Simulation summary

Compound	Symmetry	Theory	Mean atomic volume [Å3/atom]	expt.
C₁₆K₇MoNa₈	Pm	r²SCAN	19.2	-
O₉Sc₂V₄	P3̄c1	HSE06	10.6	-
Cu₂GeHgS₃Te	Cm	HSE06	22.2	-
ordered ZnBe₂Se₀.₅S₂.₅	Cm	r2SCAN+rVV10	16.3	-
Co₃Pt	P2/c	r²SCAN	12.1	-
Al₄C₅Zr₂	R3̄m	r²SCAN	12.0	Al4C5Zr2 (R3m): volume = 11.86 Å³/atom (diffraction)
c-Zr3N4	I-43d	r²SCAN	11.1	volume = 10.94 Å³/atom (diffraction)
Li2SrBr4	P4122	r²SCAN	29.2	-